DFT results

CsYCdCl6 (cesium yttrium cadmium chloride) (space group P312, trigonal)
functional: vdW-DF3-opt2
lowest zone-center optical phonon frequency (negative if imaginary): 28.88 cm-1

BaCa2Bi2 intermetallic (space group P-3m1, trigonal)
functional: PET-MAD-S 1.6+D3(BJ) (machine-learned potential)
lowest zone-center optical phonon frequency (negative if imaginary): 58.08 cm-1

Mg2 Se1 Te1 (space group P4/mmm, tetragonal)
functional: N12
remark: without LO-TO splitting
maximum zone-center phonon frequency (no LO-TO splitting): 249 cm-1

TiRhAs (titanium rhodium arsenide) (space group P-62m, hexagonal)
functional: r2SCAN+SOC
density of states N(E) averaged over approximately EF ± 0.2 eV: 0.540 states/eV per atom

As4 Ga2 Si1 Zn1 (space group I-42m, tetragonal)
functional: HSE06
atomic volume: 22 Å3/atom

alpha′-Ag3In (space group Pm-3m), +0.5% uniaxial strain along [111]
functional: AM05
remark: doubtful: the k-mesh, or the interpolation on it, may be too coarse
atomic volume: 18 Å3/atom
observed: unstrained Ag3In (Pm-3m): volume 17.79 Å³/atom (diffraction)

1T-SiTe2 (space group P-3m1)
functional: r2SCAN
intraband plasma frequency ωp (isotropic average): 3.479 eV
ħω_p,ab: 4.189 eV
c-axis Drude plasma frequency: 1.105 eV
direction-averaged resistivity scaling figure of merit (ρ0λ): 21.68 10⁻¹⁶ Ω m²
(ρλ)_ab: 14.95 10⁻¹⁶ Ω m²

Co4Al3Ge (cobalt aluminum germanide) (space group Pmmm, orthorhombic)
functional: r2SCAN
calculated band gap Eg: 0.0 eV

Ge8 Pb1 Sn3 (space group P3m1, trigonal)
functional: LDA
remark: without LO-TO splitting
maximum zone-center phonon frequency (no LO-TO splitting): 264 cm-1

PbCu2O2 (space group I41/amd)
functional: PBEsol
frequency of the highest optical mode at Γ in the computed cell: 604.3 cm-1

HfIr2Ga intermetallic (space group I4/mmm, tetragonal), ε_biax = -0.8% in the (001) plane
functional: TM
density of states N(E) averaged over approximately EF ± 0.2 eV: 0.236 states/eV per atom
Fermi-surface average of vF: 8.687 10⁵ m/s

Rb2KTeH (space group P4/mmm)
functional: SevenNet-l3i5 (machine-learned potential)
E_f: -0.7 eV/atom